First-principles data

Ga$_2$Al$_2$As$_3$Sb in R3m was studied in LDA, where its theoretical E$_{gap}$ equals 0.0 eV. Within PBE, LaLuSc$_2$Al$_4$O$_{12}$ in C2/m is found to have a theoretical E$_{gap}$ of 3.7 eV. Within HSE06, zinc-blende InAs in F-43m is found to have a theoretical E$_{gap}$ of 0.2 eV. Experimentally, InAs (F-43m) has a band gap of 0.36 eV. Within HSE06@PBE, a 2D sheet of orthorhombic thallium monofluoride in Pbcm (1 layer) is found to have a theoretical E$_{gap}$ of 4.6 eV. The (11$\bar{2}$0) face of GaAlN$_2$ in P3m1 (9.4 Å film) was studied in PBE, where its theoretical E$_{gap}$ equals 2.4 eV. YSc$_3$AlN$_5$ in Cm was studied in revTPSS, where its theoretical E$_{gap}$ equals 0.3 eV. The (11-20) surface of AlB2P2Sb in P3m1 (3.6 Å film) was studied in rSCAN, where its theoretical E$_{gap}$ equals 1.5 eV. Within r2SCAN, a (11$\bar{2}$0) thin film of CoNiSi$_4$ (about 9 Å thick ({110} on the underlying cubic axes), with Ir for the outermost Co) is found to have a theoretical E$_{gap}$ of 0.0 eV. A 2D sheet of ZrPt$_2$Se$_2$S$_4$ was studied in HSE06@PBE, where its theoretical E$_{gap}$ equals 1.9 eV. The (110) face of CsCl-type LuAu (12.3 Å film) was studied in r2SCAN, where its theoretical E$_{gap}$ equals 0.0 eV. In the lab, bulk LuAu (CsCl type, Pm-3m) shows a band gap of 0 eV (a metal, no gap). The (100) face of YSc$_4$N$_5$ in C2/m (14.1 Å film) was studied in HSE06, where its theoretical E$_{gap}$ equals 1.2 eV. The (100) surface of TiO2-II in Pbcn (6.8 Å film) was studied in HSEsol, where its theoretical E$_{gap}$ equals 4.1 eV. Experimentally, TiO2 (Pbcn) has an optical gap of 3.18 eV (nanostructure, roughly, taken as an indirect gap, at an unstated temperature, by EELS and diffuse reflectance, on a nanocrystalline powder). Within rev-vdW-DF2, a sheet of SnGeS2 in P21/m (1 layer) is found to have a theoretical E$_{gap}$ of 1.0 eV. A (110) thin film of boron nitride (BN) (about 8 Å thick) was studied in PBE0@PBE, where its theoretical E$_{gap}$ equals 4.6 eV. A7 elemental phosphorus in R$\bar{3}$m was studied in PBE+D3(BJ), where its theoretical E$_{gap}$ equals 0.0 eV. In experiments on P (black phosphorus, Cmce), the band gap is 0.3 eV (direct). Within PBE+U, Zr$_2$TiSi$_3$O$_{12}$ in P2 is found to have a theoretical E$_{gap}$ of 4.2 eV.